formula, space group, system, experiment, functional, result
Pb3ZrHf2O9, Amm2, -, -, DFT (PBEsol), average electron effective mass 0.33 m₀
Pt₃S₂Se₆Sn, -, two-dimensional crystal, -, DFT (PBEsol), calculated smallest valence-to-conduction band gap at the same k-point 1.048 eV
C₃Ge₅Si₈, No. 8, -, -, DFT (PBEsol), cell parameter a 23.85 Å; b-axis lattice constant 3.515 Å; c-axis lattice parameter 6.431 Å; crystallographic density Dx 3.861 g/cc; mean distance to the closest neighbouring atom 2.116 Å; lattice parameter β (conventional cell) 95.37 deg
Co₃Fe₄Ni, No. 123, ordered P4/mmm structure with 33% unlike-atom pairs, -, DFT (PBE), N(E) within ~0.4 eV of EF 0.935 states/eV per atom; spin polarisation in the vicinity of the Fermi level -67.25 %; maximum local spin moment 2.775 Bohr magnetons; energy relative to the Im3̄m ordering -2.029 meV per atom
InTiF4, P-43m, -, -, DFT-LDA, net spin moment 0.17 μB/atom
HfSi₄Zr, No. 51, +1% (010) biaxial strain, -, PET-OMAD-S (machine-learned potential), strain-induced change in total energy 2.153 meV per atom; average in-plane stress (σxx + σyy)/2 (tensile > 0) 2.146 GPa
delta3-molybdenum mononitride, -, +2% (0001) biaxial strain, unstrained MoN (P63mc): volume 10.01 Å³/atom (diffraction), PET-OMat-S (machine-learned potential), volume per atom 10.4 Å³/atom
CGeSi₂, No. 6, under an applied pressure of 1.5 GPa, -, SCAN, N(E) within ~0.2 eV of EF 0.055 states/eV per atom
AsNbPTa, No. 44, +0.5% (100) biaxial strain, -, SevenNet-0 (machine-learned potential), volume per atom 17.1 Å³/atom
lead zirconate titanate 50/50 (Pb₂ZrTiO₆), No. 99, -, "PbZr0.5Ti0.5O3 (alloy): shear modulus 30 GPa (ceramic, sample possibly porous)", MACE-MPA-0 (machine-learned potential), modulus of rigidity (Hill average) 19.35 GPa; VRH Young's modulus 52.27 GPa; c11 203.6 GPa; c12 59.36 GPa; c13 64.75 GPa; c33 39.87 GPa
MgSe₂Zn, No. 156, -1.6% (0001) biaxial strain, -, PET-MAD-S 1.6 (machine-learned potential), wavenumber of the lowest-lying optical phonon at the Brillouin zone centre (negative if imaginary) 54.86 cm⁻¹
4H-germanium, -, -, "Ge (Fd-3m): volume 22.64 Å³/atom (298 K, diffraction)", DFT (r2SCAN), volume per atom 22.9 Å³/atom
Fe3Co10Mn, P3m1, -, -, DFT (PBEsol), calculated E_gap 0.00 eV
Al₃C₄Nb, No. 65, -, -, PET-OMat-S (machine-learned potential), wavenumber of the lowest-lying optical phonon at the Brillouin zone centre (negative if imaginary) 136.1 cm⁻¹
Si₄W₃Zr, No. 25, [001]–[010] shear strain: +3%, -, rSCAN, N(E) within ~0.2 eV of EF 0.385 states/eV per atom
hafnium(IV) silicate (HfSiO₄), No. 5, under an applied pressure of 4 GPa, -, optB88-vdW, directionally averaged hole effective mass (harmonic mean) 2.917 m₀
rock-salt indium mononitride, -, lattice fixed to that of HfN, -, DFT (PBEsol), modulus of rigidity (Hill average) 136.6 GPa; VRH Young's modulus 350.6 GPa; c11 453.6 GPa; c12 178.6 GPa; c44 135.9 GPa
cubic dimagnesium stannide, -, under an applied pressure of 2 GPa, -, DFT (PBEsol), wavenumber of the lowest-lying optical phonon at the Brillouin zone centre (negative if imaginary) 205.4 cm⁻¹
lithium nickel dioxide (LiNiO₂), No. 123, -, -, SevenNet-0 (machine-learned potential), volume per atom 8.5 Å³/atom
PrBiSe2Cl2, P4mm, -, -, hybrid DFT (HSE06), net spin moment 0.33 μB/atom
Ge₂STe, No. 6, -, -, DFT (PBEsol), distance from germanium to the closest atom in its first coordination shell 2.430 Å; largest Ge–ligand distance in the first coordination shell 2.542 Å
GeSi₉, No. 82, -, -, SevenNet-0 (machine-learned potential), formation energy per atom 0.00 eV atom⁻¹
B2 ruthenium monosilicide, -, -, -, RPBE, volume per atom 12.8 Å³/atom
Al₂NP, No. 156, -, -, DFT (PBE), wavenumber of the lowest-lying optical phonon at the Brillouin zone centre (negative if imaginary) 146.6 cm⁻¹
strontium tin oxide (SrSnO₃), No. 148, -, "SrSnO3 (orthorhombic, Pnma): density 6.56 g/cm³ (powder, X-ray density)", DFT (PBEsol), crystallographic density Dx 5.748 g/cc; mean distance to the closest neighbouring atom 2.145 Å; cell parameter a 5.620 Å; c-axis lattice parameter 16.12 Å; average distance from the Sr site to its 6 nearest neighbors 2.520 Å
sodium metathioantimonite (NaSbS₂), No. 166, -, -, DFT (PBE), modulus of rigidity (Hill average) 27.17 GPa; VRH Young's modulus 67.41 GPa; c11 92.27 GPa; c12 25.45 GPa; c13 24.56 GPa
LaPb3, Pm-3m, -, a = 4.89 Å (L1_2), DFT (PBEsol), crystallographic density Dx 10.88 g/cc; mean distance to the closest neighbouring atom 3.450 Å; cell parameter a 4.878 Å; average distance from the La site to its 12 nearest neighbors 3.450 Å
calcium digermanide (CaGe₂), No. 186, +2% (0001) biaxial strain, -, DFT (PBEsol), volume per atom 23.7 Å³/atom
Hf₂MoN₄Nb, No. 156, -, -, DFT (PBE), cell parameter a 3.006 Å; c-axis lattice parameter 11.54 Å; crystallographic density Dx 11.07 g/cc; mean distance to the closest neighbouring atom 2.249 Å; distance from hafnium to the closest atom in its first coordination shell 2.261 Å; largest Hf–ligand distance in the first coordination shell 2.276 Å
calomel (mercury monochloride), -, -2% (100) biaxial strain, unstrained HgCl (I4/mmm): volume 27.35 Å³/atom (diffraction), rev-vdW-DF2, volume per atom 27.4 Å³/atom
Na4PbO3, Cc, -, -, MACE-MPA-0 (machine-learned potential), modulus of rigidity (Hill average) 12.51 GPa; VRH Young's modulus 32.41 GPa; Poisson's ratio (Hill) 0.295; longitudinal wave speed cL in a polycrystal 3.284 km s⁻¹; shear sound speed (polycrystalline) 1.770 km s⁻¹; θD^el 224.3 K
AgCuS₃Zr, No. 63, -, -, PET-OMat-S (machine-learned potential), volume per atom 18.8 Å³/atom